zinc-blende ZnSe (F-43m)
functional: vdW-DF-cx
atomic volume: 22.5 A^3/atom
measured: volume = 22.76 Å³/atom (diffraction)

half-Heusler PdScSb (No. 216), (110)-plane biaxial strain: +0.75%
functional: SevenNet-l3i5+D3(BJ) (machine-learned potential)
atomic volume: 20.9 A^3/atom

Zn6SnSeTe6 (No. 8)
functional: GGA-PBE
atomic volume: 28.7 A^3/atom

Ni4YTb (No. 216), (001)-plane biaxial strain: +2%
functional: PET-OMat-S (machine-learned potential)
atomic volume: 15.6 A^3/atom

Os4GeSi3 (No. 146), (11-20)-plane biaxial strain: -3%
functional: MACE-MPA-0 (machine-learned potential)
atomic volume: 13.4 A^3/atom

Pt3WTe8 (No. 44)
functional: optB88-vdW
atomic volume: 28.3 A^3/atom

Cd2SSe (No. 123)
functional: PET-OMAD-S (machine-learned potential)
atomic volume: 21.1 A^3/atom

Zn6MnV (No. 123), (001)-plane biaxial strain: -2.4%
functional: GGA-PBEsol
remark: doubtful
atomic volume: 12.8 A^3/atom

HgGeO3 (No. 155), pressurized to 12 GPa
functional: LDA
atomic volume: 10.7 A^3/atom

TiHfGe2 (No. 51)
functional: GGA-PBEsol
atomic volume: 16.9 A^3/atom

rutile NbO2 (No. 136)
functional: r2SCAN+rVV10
atomic volume: 11.7 A^3/atom
measured: NbO2 (I41/a): volume = 11.72 Å³/atom (diffraction)

Y2Ga3Sb5 (No. 44)
functional: GGA-PBEsol
atomic volume: 29.5 A^3/atom

PdPt (No. 141)
functional: GGA-PBE
atomic volume: 15.4 A^3/atom

PtCs2Cl6 (No. 225), -1.5% strain applied along the [001] axis
functional: SevenNet-l3i5 (machine-learned potential)
atomic volume: 32.5 A^3/atom
measured: unstrained PtCs2Cl6 (Fm-3m): volume = 29.41 Å³/atom (diffraction)

MnP-type NiSi, (001)-plane biaxial strain: +1.6%
functional: MACE-MPA-0 (machine-learned potential)
atomic volume: 12.3 A^3/atom
measured: unstrained NiSi (Pnma): volume = 12.10 Å³/atom (diffraction)

GaAlSb2 (P3m1)
functional: WC
atomic volume: 29.4 A^3/atom

Li2IrO3 (C2/m)
functional: GGA-PBEsol
atomic volume: 12.7 A^3/atom

AlBaGeH (No. 156)
functional: PET-MAD-S 1.6+D3(BJ) (machine-learned potential)
atomic volume: 21.1 A^3/atom
measured: volume = 21.32 Å³/atom (300 K, diffraction)

rock-salt RbBr (No. 225)
functional: CHGNet 0.3.0 (machine-learned potential)
atomic volume: 44.0 A^3/atom
measured: volume = 40.65 Å³/atom (diffraction)

NbTi3Si4 (Pmmm), -2.4% biaxial strain in the (001) plane
functional: PET-OMat-S (machine-learned potential)
atomic volume: 14.6 A^3/atom

GaInZn3O6 (No. 160)
functional: GGA-PBEsol
atomic volume: 12.2 A^3/atom

SnSi4C5 (No. 119), (100)-plane biaxial strain: +0.75%
functional: GFN1-xTB (tight binding)
atomic volume: 11.8 A^3/atom

SnGeSeTe (No. 8)
functional: SevenNet-l3i5 (machine-learned potential)
atomic volume: 28.4 A^3/atom

YLaO3 (No. 167), pressurized to 3 GPa
functional: GGA-PBEsol
atomic volume: 14.8 A^3/atom